Calculated properties

Crystal  Space group  System  Functional  Remark  Result  lab value
cristobalite-type germanium oxide  P4_12_12  -  r2SCAN meta-GGA  -  r2SCAN-BTE phonon thermal conductivity at 300 K, maximised over all directions 8.81 W/m-K  -
SnGaCuS4  I-4  -  r2SCAN meta-GGA  -  r2SCAN-BTE phonon thermal conductivity at 300 K, maximised over all directions 12.05 W/m-K; increase in κ_L from natural abundance to isotopically pure at 300 K in r2SCAN 2.44 %  -
Sb2OS2  P-1  -  r2SCAN+rVV10  -  r2SCAN-BTE phonon thermal conductivity at 300 K, maximised over all directions 4.30 W/m-K  -
K2Ca4Si8O21  P-1  -  r2SCAN meta-GGA  -  r2SCAN-BTE phonon thermal conductivity at 300 K, maximised over all directions 1.93 W/m-K  -
Mo3N2  C2/m  temperature: 300  r2SCAN meta-GGA  without scattering by electrons; metallic, and in good metals electrons carry most of the heat; the lattice part leaves out scattering by electrons, so may be too high  r2SCAN-BTE phonon thermal conductivity at 300 K, maximised over all directions 19.57 W/m-K; lattice contribution to the thermal conductivity at 300 K (directional average, single isotope per element, r2SCAN + BTE) 20.43 W/m-K; r2SCAN phonon thermal conductivity in the a direction at 300 K from Boltzmann transport theory 19.56 W/m-K; κ_ph(300 K) parallel to b from the Peierls–Boltzmann equation at the r²SCAN level 17.48 W/m-K; lattice thermal conductivity along the c axis at 300 K (BTE, r2SCAN) 18.67 W/m-K  -
silicon monoselenide  P2_1/c  temperature: 300  r2SCAN+rVV10  -  r2SCAN-BTE phonon thermal conductivity at 300 K, maximised over all directions 14.87 W/m-K; lattice contribution to the thermal conductivity at 300 K (directional average, single isotope per element, r2SCAN + BTE) 8.98 W/m-K; four-phonon scattering fraction for heat-carrying modes at 300 K from the Boltzmann transport equation with r2SCAN 17.9 %; phonon mean-free-path at a normalised accumulated thermal conductivity of 0.5 at 300 K (Peierls–Boltzmann equation, r²SCAN) 18.8 nm; r2SCAN phonon thermal conductivity in the a direction at 300 K from Boltzmann transport theory 1.57 W/m-K; κ_ph(300 K) parallel to b from the Peierls–Boltzmann equation at the r²SCAN level 14.87 W/m-K  -
BeCu2GeTe4  I-4  -  r2SCAN+rVV10  -  r2SCAN-BTE phonon thermal conductivity at 300 K, maximised over all directions 13.00 W/m-K  -
zinc-blende gallium(III) phosphide  F-43m  temperature: 300  r2SCAN meta-GGA  -  r2SCAN-BTE phonon thermal conductivity at 300 K, maximised over all directions 102.16 W/m-K; lattice contribution to the thermal conductivity at 300 K (directional average, single isotope per element, r2SCAN + BTE) 113.07 W/m-K; four-phonon scattering fraction for heat-carrying modes at 300 K from the Boltzmann transport equation with r2SCAN 14.8 %; phonon mean-free-path at a normalised accumulated thermal conductivity of 0.5 at 300 K (Peierls–Boltzmann equation, r²SCAN) 727.4 nm; r2SCAN phonon thermal conductivity in the a direction at 300 K from Boltzmann transport theory 102.16 W/m-K; κ_ph(300 K) parallel to b from the Peierls–Boltzmann equation at the r²SCAN level 102.16 W/m-K  thermal conductivity = 100 W/(m K) (300 K)
arsenic(III) selenide  P2_1/c  -  r2SCAN+rVV10  -  r2SCAN-BTE phonon thermal conductivity at 300 K, maximised over all directions 3.26 W/m-K  -
aluminium tantalate  C2/m  -  r2SCAN meta-GGA  -  r2SCAN-BTE phonon thermal conductivity at 300 K, maximised over all directions 23.00 W/m-K  -
HgAg2GeTe4  I-4  -  r2SCAN+rVV10  -  r2SCAN-BTE phonon thermal conductivity at 300 K, maximised over all directions 0.43 W/m-K  -
SnZnSbP  Cc  -  r2SCAN+rVV10  -  r2SCAN-BTE phonon thermal conductivity at 300 K, maximised over all directions 13.63 W/m-K  -
alpha-silicon nitride  -  -  r2SCAN meta-GGA  -  r2SCAN-BTE phonon thermal conductivity at 300 K, maximised over all directions 183.24 W/m-K  -
CdZn3Se4  P-43m  -  r2SCAN meta-GGA  -  r2SCAN-BTE phonon thermal conductivity at 300 K, maximised over all directions 8.30 W/m-K  -
Sc5La3O12  Ia-3d  -  r2SCAN meta-GGA  -  r2SCAN-BTE phonon thermal conductivity at 300 K, maximised over all directions 3.78 W/m-K  -
Al4GeSb2Te  I-42m  -  r2SCAN+rVV10  -  r2SCAN-BTE phonon thermal conductivity at 300 K, maximised over all directions 28.81 W/m-K  -
Mg2GeSiAs4  I-4  -  r2SCAN+rVV10  -  r2SCAN-BTE phonon thermal conductivity at 300 K, maximised over all directions 16.49 W/m-K; isotope effect P = κ_pure/κ_nat − 1 on the lattice thermal conductivity at 300 K in vdW-corrected r2SCAN 1.66 %  -
GaIn2Ag3Se6  C2  -  r2SCAN meta-GGA  -  r2SCAN-BTE phonon thermal conductivity at 300 K, maximised over all directions 0.70 W/m-K  -
CdMgTeSe  R3m  -  r2SCAN+rVV10  -  r2SCAN-BTE phonon thermal conductivity at 300 K, maximised over all directions 7.05 W/m-K  -
MnLaSbO6  P-31c  temperature: 300  r2SCAN meta-GGA  without scattering by spins  r2SCAN-BTE phonon thermal conductivity at 300 K, maximised over all directions 7.93 W/m-K; lattice contribution to the thermal conductivity at 300 K (directional average, single isotope per element, r2SCAN + BTE) 7.28 W/m-K; r2SCAN phonon thermal conductivity in the a direction at 300 K from Boltzmann transport theory 7.93 W/m-K; κ_ph(300 K) parallel to b from the Peierls–Boltzmann equation at the r²SCAN level 7.93 W/m-K; lattice thermal conductivity along the c axis at 300 K (BTE, r2SCAN) 5.94 W/m-K  -
InZnAsS  R3m  -  r2SCAN+rVV10  -  r2SCAN-BTE phonon thermal conductivity at 300 K, maximised over all directions 8.74 W/m-K  -
Cu2SiTe3  Cc  -  r2SCAN meta-GGA  -  r2SCAN-BTE phonon thermal conductivity at 300 K, maximised over all directions 6.35 W/m-K  -
In3CuP2S2  P-4m2  -  r2SCAN+rVV10  -  r2SCAN-BTE phonon thermal conductivity at 300 K, maximised over all directions 9.85 W/m-K  -
TbNdS3  Pnma  -  r2SCAN meta-GGA  -  r2SCAN-BTE phonon thermal conductivity at 300 K, maximised over all directions 4.08 W/m-K  -
Sn2SiTe6  C2/c  -  r2SCAN+rVV10  -  r2SCAN-BTE phonon thermal conductivity at 300 K, maximised over all directions 0.68 W/m-K  -
MgAg2SiTe4  I-42m  -  r2SCAN+rVV10  -  r2SCAN-BTE phonon thermal conductivity at 300 K, maximised over all directions 1.09 W/m-K  -
InSc2O  P6_3/mmc  temperature: 300, grain: 20  r2SCAN meta-GGA  without scattering by electrons; metallic, and in good metals electrons carry most of the heat; the lattice part leaves out scattering by electrons, so may be too high  r2SCAN-BTE phonon thermal conductivity at 300 K, maximised over all directions 11.27 W/m-K; lattice contribution to the thermal conductivity at 300 K (directional average, single isotope per element, r2SCAN + BTE) 9.96 W/m-K; r2SCAN phonon thermal conductivity in the a direction at 300 K from Boltzmann transport theory 11.27 W/m-K; κ_ph(300 K) parallel to b from the Peierls–Boltzmann equation at the r²SCAN level 11.27 W/m-K; lattice thermal conductivity along the c axis at 300 K (BTE, r2SCAN) 7.29 W/m-K  -
Al2Si4O12  P-1  -  r2SCAN+rVV10  -  r2SCAN-BTE phonon thermal conductivity at 300 K, maximised over all directions 30.81 W/m-K; isotope effect P = κ_pure/κ_nat − 1 on the lattice thermal conductivity at 300 K in vdW-corrected r2SCAN 0.32 %  -
chalcopyrite SnBeAs2  -  -  r2SCAN+rVV10  -  r2SCAN-BTE phonon thermal conductivity at 300 K, maximised over all directions 26.34 W/m-K  -
NaGe2N3  Cmc2_1  -  r2SCAN meta-GGA  -  r2SCAN-BTE phonon thermal conductivity at 300 K, maximised over all directions 32.79 W/m-K  -
Zn2SiTe4  I-4  temperature: 300, grain: 20  r2SCAN meta-GGA  -  r2SCAN-BTE phonon thermal conductivity at 300 K, maximised over all directions 5.94 W/m-K; lattice contribution to the thermal conductivity at 300 K (directional average, single isotope per element, r2SCAN + BTE) 5.54 W/m-K; four-phonon scattering fraction for heat-carrying modes at 300 K from the Boltzmann transport equation with r2SCAN 8.1 %; phonon mean-free-path at a normalised accumulated thermal conductivity of 0.5 at 300 K (Peierls–Boltzmann equation, r²SCAN) 79.0 nm; r2SCAN phonon thermal conductivity in the a direction at 300 K from Boltzmann transport theory 5.94 W/m-K; κ_ph(300 K) parallel to b from the Peierls–Boltzmann equation at the r²SCAN level 5.94 W/m-K  -
Cu3RbSe2  P-3m1  -  r2SCAN meta-GGA  -  r2SCAN-BTE phonon thermal conductivity at 300 K, maximised over all directions 1.13 W/m-K  -